First-principles data

LDA (VWN) run on NbHf₃O₈ (Pm3̄m), at a pressure of 4.5 GPa (remark: doubtful: the average over energy may be far from the value at the Fermi level itself, and can even change the other way) finished: density of states within about 0.4 eV of the Fermi level = 0.323 states/eV per atom
GGA-PBE run on MoSeTe, 2D sheet (remark: doubtful) finished: density of states within about 0.2 eV of the Fermi level = 0.208 states/eV per atom
GGA-PBE run on eitelite MgNa₂C₂O₆ finished: lattice constant a = 4.993 Å, lattice constant c = 16.61 Å, density = 2.644 g/cm³, mean distance to the nearest neighbour = 1.564 Å, shortest distance from Na to its first shell of neighbours = 2.350 Å, longest distance from Na to its first shell of neighbours = 2.350 Å [lab value: a = 4.942, c = 16.406 Å (diffraction), density 2.74 g/cm³ (eitelite)]
HSE run on copper(I) selenide (R3̄m), constrained to the Cu₂S lattice finished: calculated smallest direct gap = 1.719 eV [lab value: unstrained Cu2Se (α, Fm-3m): band gap 1.25 eV]
GGA-PBEsol run on Sn₃GeSi₆ (R3m) finished: volume = 24.3 Å³/atom
PET-MAD-S 1.6+D3(BJ) (machine-learned potential) run on GeSSe (P3m1) finished: volume = 21.2 Å³/atom
PBE+D3(BJ) run on Sb2Se2Te, sheet, +1.6% biaxial strain in its plane finished: hole mass (harmonic mean over directions) = 0.500 m_e
PBE+U run on CoFeC₂O₆ (R3̄), (0001)-plane biaxial strain: -2.4% finished: density of states within about 0.2 eV of the Fermi level = 0.408 states/eV per atom, spin polarisation near the Fermi level = -100 %, largest spin moment on one atom = 3.657 μB
MACE-MPA-0 (machine-learned potential) run on Ga₄P₂AsSb (R3m) finished: bulk modulus = 63 GPa
GGA-PBE run on FeLaSe₃ (Pm3̄m) finished: formation energy = -0.86 eV/atom
revPBE run on V₂Cl (C222) finished: calculated band gap = 0.00 eV
optB88-vdW run on 1T-tin diselenide (P3̄m1) finished: calculated smallest direct gap = 0.438 eV [lab value: smallest direct gap 1.62 eV (CdI2 type (C6), direct transition, optical absorption)]